Calculated properties

Calculations on cubic NiCr3 (space group Pm-3n) with r2SCAN yield a cell parameter a of 4.448 angstrom, a density of 8.104 g/cm^3, an average nearest-neighbor distance ⟨dNN⟩ of 2.289 angstrom, a minimum first-shell distance around Ni of 2.486 angstrom and a distance from Ni to its farthest first-shell neighbor of 2.486 angstrom.
Calculations on tetragonal ordered Mg0.6Hg0.4Se (space group I-4m2) with r2SCAN yield a cell parameter a of 4.284 angstrom, a unit cell dimension c of 30.01 angstrom, a density of 5.240 g/cm^3 and an average nearest-neighbor distance ⟨dNN⟩ of 2.604 angstrom.
Calculations on orthorhombic VTi2Si3 (space group Amm2) (-1% (010) biaxial strain) with r2SCAN yield a cell parameter a of 3.529 angstrom, a b-axis length of 3.779 angstrom, a unit cell dimension c of 12.36 angstrom, a density of 4.653 g/cm^3, an average nearest-neighbor distance ⟨dNN⟩ of 2.590 angstrom and a minimum first-shell distance around V of 2.594 angstrom.
With r2SCAN+rVV10, we obtain for rhombohedral PdSe (palladium(II) selenide) (space group R-3m) a cell parameter a of 3.761 angstrom, a unit cell dimension c of 18.93 angstrom, a density of 7.966 g/cm^3, an average nearest-neighbor distance ⟨dNN⟩ of 2.444 angstrom and a d_min(Pd–any atom) of 2.444 angstrom. Measurements on PdSe (P42/m) find a density of 7.8 g/cm³.
Calculations on rhombohedral AlGa2In4P7 (space group R3m) (uniaxial strain ε = -0.5% along [1-100]) with r2SCAN yield a cell parameter a of 4.024 angstrom, a unit cell dimension c of 69.54 angstrom, a density of 4.289 g/cm^3, an average nearest-neighbor distance ⟨dNN⟩ of 2.426 angstrom, a minimum first-shell distance around P of 2.354 angstrom and a distance from P to its farthest first-shell neighbor of 2.560 angstrom.
With r2SCAN, we obtain for trigonal MoV2CrN4 (space group P-3m1) (-1% (0001) biaxial strain) a cell parameter a of 2.728 angstrom, a unit cell dimension c of 10.74 angstrom, a density of 7.341 g/cm^3, an average nearest-neighbor distance ⟨dNN⟩ of 2.053 angstrom, a minimum first-shell distance around V of 2.038 angstrom and a distance from V to its farthest first-shell neighbor of 2.039 angstrom.
Calculations on cubic GaPdNb6 (space group Pm-3) with r2SCAN yield a cell parameter a of 5.164 angstrom, a density of 8.845 g/cm^3 and an average nearest-neighbor distance ⟨dNN⟩ of 2.633 angstrom.
With r2SCAN, we obtain for orthorhombic TiHfMgO5 (space group Cmc21) (+2.4% (001) biaxial strain) a cell parameter a of 3.954 angstrom, a b-axis length of 10.23 angstrom, a unit cell dimension c of 9.988 angstrom, a density of 5.433 g/cm^3, an average nearest-neighbor distance ⟨dNN⟩ of 1.964 angstrom and a minimum first-shell distance around Hf of 2.005 angstrom.
With PBEsol, we obtain for PdNi2 (space group P-3m1) a cell parameter a of 2.598 angstrom, a unit cell dimension c of 6.158 angstrom, a density of 10.33 g/cm^3, an average nearest-neighbor distance ⟨dNN⟩ of 2.475 angstrom, a minimum first-shell distance around Ni of 2.414 angstrom and a distance from Ni to its farthest first-shell neighbor of 2.608 angstrom.
Calculations on hexagonal SnCoZr (space group P-62m) with r2SCAN yield a cell parameter a of 7.083 angstrom, a unit cell dimension c of 3.609 angstrom, a density of 8.542 g/cm^3 and an average nearest-neighbor distance ⟨dNN⟩ of 2.682 angstrom. In experiments on it, a = 7.133, c = 3.571 Å (diffraction).
Calculations on tetragonal Mo3NbTa2 (space group I4/mmm) (-2.25% (001) biaxial strain) with r2SCAN yield a cell parameter a of 4.446 angstrom, a unit cell dimension c of 19.70 angstrom, a density of 12.66 g/cm^3, an average nearest-neighbor distance ⟨dNN⟩ of 2.761 angstrom, a minimum first-shell distance around Nb of 2.762 angstrom and a distance from Nb to its farthest first-shell neighbor of 2.765 angstrom.
With r2SCAN, we obtain for monoclinic SnAg2SbSe4 (space group P2/m) (-3.6% (001) biaxial strain) a cell parameter a of 6.710 angstrom, a b-axis length of 3.909 angstrom, a unit cell dimension c of 7.255 angstrom, a density of 7.085 g/cm^3, an average nearest-neighbor distance ⟨dNN⟩ of 2.798 angstrom and a minimum first-shell distance around Se of 2.777 angstrom.